First-principles data

compound & space group & system & theory & remark & calculated electronic band gap [eV] & expt. \\
\hline
RbCd4P2Sb & R-3m & - & HSEsol+SOC & - & 0.00 & - \\
Hf1 N3 Ti1 Zr1 & C2 & - & r2SCAN+rVV10 & - & 0.00 & - \\
O2 Sr1 & P4$_{2}$/mnm & - & DSH & - & 7.29 & - \\
Ba1 Y1 Zn4 & Immm & at the lattice parameters of CaYZn$_{4}$ & HSE06 & - & 0.00 & - \\
K3AgCl4 & Cmmm & - & r2SCAN & - & 3.61 & - \\
Ag2 Sn2 Sr1 & I4/mmm & - & HSE06 & - & 0.00 & - \\
La6Tl3In & Pmm2 & - & HSE06 & - & 0.00 & - \\
As1 Br1 Se1 & P3m1 & - & PBEsol+D3+SOC & - & 0.86 & - \\
Cr2 Mn1 Mo3 V6 & Cmmm & - & HISS & - & 0.00 & - \\
Ga1 Ge1 K1 S3 Se1 & P1 & - & PBEsol+D3(BJ) & - & 2.31 & - \\
4H-ZnS & P6$_{3}$mc & -2.4% [11$\bar{2}$0] uniaxial strain & LDA & - & 2.33 & unstrained ZnS (4H, P63mc): band gap = 3.85 eV \\
Mo1 Pd4 & R$\bar{3}$m & (0001) in-plane biaxial strain of +1.5%, no out-of-plane cell relaxation & r2SCAN & - & 0.00 & - \\
HfPtO4 & I41md & on the lattice of GePtO4 & HSE06 & - & 3.41 & - \\
Si1 Sn1 & P6$_{3}$mc & ε$_{biax}$ = +2% in the (0001) plane & r2SCAN & - & 0.24 & - \\
In1 Sc1 Te2 & R$\bar{3}$m & - & HSE03 & - & 0.00 & - \\
Cl2 Hg3 Te2 & I2$_{1}$3 & - & B3LYP & - & 3.27 & band gap = 2.63 eV (295 K, absorption edge) \\
Sn4PbTe5 & I4 & - & HSE06 & doubtful: the cell's symmetry or starting geometry may have kept it from a lower structure & 0.39 & - \\
Ag1 O3 P1 & C2/m & - & HSE06 & - & 2.32 & - \\
Br6PtRb2 & #225 & lattice parameters set to Rb2PtCl6 values & DD-r2SCANH & - & 2.61 & - \\
LaAuSe2 & Pnnm & - & PBEsol & - & 1.33 & - \\
Cr1 Hf2 V3 & R$\bar{3}$m & - & HSE06 & - & 0.00 & - \\
Al3 As3 In2 Sb2 & R3m & - & HISS+SOC & - & 0.28 & - \\
Fr5CuO2Se & P4/mmm & on the lattice of Fr5CuO2Po & N12-SX & - & 1.48 & - \\
rhombohedral LaAlO3 & R-3c & +1% uniaxial strain along [11-20] & HSE06 & - & 5.03 & unstrained LaAlO3 (R-3c): band gap = 5.6 eV (single crystal, optical measurement) \\
Al2 Ni1 Sc1 & Cmcm & - & HISS & - & 0.00 & - \\
Mg1 S2 Zn1 & P3m1 & +1% [1$\bar{1}$00] uniaxial strain & RS-DDH & - & 4.09 & - \\
Au2 In1 Zr3 & P4/mmm & - & HSE06 & - & 0.00 & - \\
Ir4 Pt1 & I4/m & - & MS-PBEl & - & 0.00 & - \\
Co1 Ni1 Sb4 W2 & P$\bar{3}$m1 & - & HSE06 & - & 0.00 & - \\
O11 Sb2 Ti4 & C2/m & - & CAM-B3LYP & - & 6.16 & - \\
Ca3 Nb2 O8 & R$\bar{3}$m & - & HSE06 & - & 5.78 & - \\
Cd1 Ga1 Zr4 & I422 & +2% [110] uniaxial strain & HSE06 & - & 0.00 & - \\